Calculated properties

We ran PBE+D3(BJ) on monoclinic ZrPtS4 (space group P2/m, #10) (+2% uniaxial strain along [010], other dimensions held) (remark: doubtful: the result may have an error that comes from the set-up or the analysis) and found that its electron effective mass is 0.43 mₑ. When hcp Cu (space group P63/mmc) is calculated with SevenNet-l3i5 (machine-learned potential), the V/N is 12 Å3/atom. As measured, Cu (Fm-3m) has a volume of 11.60 Å³/atom (diffraction). We ran r2SCAN on NiPdIn2 (space group C2/m) and found that its calculated bandgap energy is 0.0 eV. When rhombohedral LiAgCl2 (space group R3m, #160) is calculated with optB88-vdW, the electron effective mass is 0.42 mₑ. When monoclinic Li2CO3 is calculated with PET-OMat-S (machine-learned potential), the V/N is 10 Å3/atom. As measured, it has a volume of 9.73 Å³/atom (diffraction). We ran PBE+D3(BJ) on monoclinic VPtS2Se2 (space group C2/m, #12) and found that its V/N is 19 Å3/atom. We ran PBE on matlockite-type BaFCl (space group P4/nmm) (+0.8% biaxial strain in the (001) plane) and found that its ε_zz (z normal to the (001) plane) is -0.891 %. We ran PET-OMat-S+D3(BJ) (machine-learned potential) on trigonal ordered In0.75Ga0.25S (space group P3m1, #156) and found that its shear modulus (VRH average) is 15.68 GPa, its E_Hill is 40.06 GPa, its elastic tensor component C11 is 77.24 GPa, its elastic tensor component C12 is 26.54 GPa, its elastic tensor component C13 is 13.35 GPa and its elastic tensor component C33 is 34.76 GPa. When β-tridymite SiO2 (space group P63/mmc) (+2% biaxial strain in the (0001) plane, other dimensions held) is calculated with non-SCC DFTB (tight binding), the ΔE vs. the undeformed cell is 14.85 meV atom⁻¹ and the mean in-plane stress (negative in compression) is 7.053 GPa. When trigonal Hf2VNb3N6 (space group P3m1, #156) is calculated with LDA, the calculated bandgap energy is 0.0 eV. When a sheet of H2MnO2 is calculated with PW91, the magnetic moment per atom is 1.0 μB per atom. When a free-standing 2D crystal of Zr2SnPtTe8 is calculated with revPBE, the electronic DOS in a window of about ±0.2 eV centered on the Fermi energy is 0.345 states/eV per atom. When monoclinic CdMnTe2 (space group Cm, #8) (+3.6% uniaxial strain along [010]) is calculated with LDA, the magnetic moment per atom is 0.0 μB per atom. We ran SevenNet-l3i5 (machine-learned potential) on tetragonal WGeSi (space group I4mm, #107) (+0.75% biaxial strain in the (001) plane) (remark: without LO-TO splitting) and found that its highest optical phonon frequency at Γ is 405 cm-1. When orthorhombic ordered Sn0.25Si0.75C (space group Amm2, #38) is calculated with PBE, the a is 3.218 Å, the lattice constant b is 6.456 Å, the c-axis length is 9.134 Å, the volumetric mass density is 4.393 g cm⁻³, the mean nearest-neighbour (NN) spacing is 1.925 Å and the shortest Si–neighbor distance in the first coordination shell is 1.855 Å. When orthorhombic BaSnZr2O6 (space group Pmm2, #25) (-2.4% biaxial strain in the (010) plane) is calculated with PBE, the electron effective mass is 0.82 mₑ. When trigonal ordered Hg0.5Zn0.5Se (space group P3m1, #156) (-0.5% biaxial strain in the (0001) plane) is calculated with r2SCAN, the ε_zz (z normal to the (0001) plane) is 0.366 %. When monoclinic GaAlSe3 (space group Cm, #8) is calculated with AM05, the V/N is 22 Å3/atom. When orthorhombic BaTiO3 (space group C2221, #20) (+1% uniaxial strain along [001]) is calculated with rigid-ion Morse (force field) (remark: doubtful), the ΔE vs. the undeformed cell is 1.155 meV atom⁻¹ and the applied uniaxial stress (σ > 0 for tension) is 2.774 GPa. We ran r2SCAN on a free-standing 2D crystal of HfSTe and found that its a is 3.823 Å, its mean nearest-neighbour (NN) spacing is 2.663 Å and its thickness between the outermost atoms is 3.143 Å. We ran PBE+D3(BJ) on trigonal Se (space group P3221, #154) (-2.25% uniaxial strain along [11-20]) (remark: without LO-TO splitting) and found that its highest optical phonon frequency at Γ is 203 cm-1. Measurements on unstrained Se (trigonal, P3121) find a highest zone-centre phonon of 237 cm⁻¹ (A1 mode, Raman scattering). When rhombohedral ordered Sc0.5In0.5N (space group R-3m, #166) (+1.6% biaxial strain in the (0001) plane, other dimensions held) is calculated with HSE03, the calculated smallest direct gap is 3.228 eV. We ran LDA on AgAuCuSn (space group P3m1) (remark: doubtful) and found that its mean Fermi speed is 9.592 10⁵ m/s. We ran PBE on monoclinic Pt7NiGeSi7 (space group Pm, #6) and found that its calculated bandgap energy is 0.0 eV. We ran GFN1-xTB (tight binding) on cubic ordered Si0.5Sn0.5 (space group Fm-3m, #225) and found that its V/N is 20 Å3/atom. We ran SevenNet-l3i5 (machine-learned potential) on tetragonal ordered KTa0.5Nb0.5O3 (space group P4mm, #99) (-1% biaxial strain in the (001) plane) and found that its ΔE vs. the undeformed cell is 2.856 meV atom⁻¹ and its mean in-plane stress (negative in compression) is -3.388 GPa. We ran PBE on monoclinic AlNbO4 (space group C2/m, #12) (-0.5% uniaxial strain along [100]) and found that its maximum first-shell bond length around aluminum is 1.996 Å and its mean transverse normal strain is 0.145 %. When cubic MnTe (space group Fm-3m, #225) is calculated with r2SCAN, the magnetic moment per atom is 2.5 μB per atom. We ran GFN1-xTB (tight binding) on Bi4Te3SSe2 (space group Pm) and found that its V/N is 27 Å3/atom. We ran PET-OMat-S (machine-learned potential) on a sheet of RhO2 (-1% biaxial strain in its plane) and found that its lowest optical-branch frequency at the BZ center (negative for an imaginary mode) is 468.4 cm-1. We ran PBEsol on cubic Tl2InScF6 (space group Fm-3m, #225) and found that its calculated smallest direct gap is 2.227 eV. When monoclinic La4CuAlO8 (space group C2/m, #12) (-1.2% biaxial strain in the (010) plane) is calculated with MACE-MPA-0 (machine-learned potential), the V/N is 14 Å3/atom.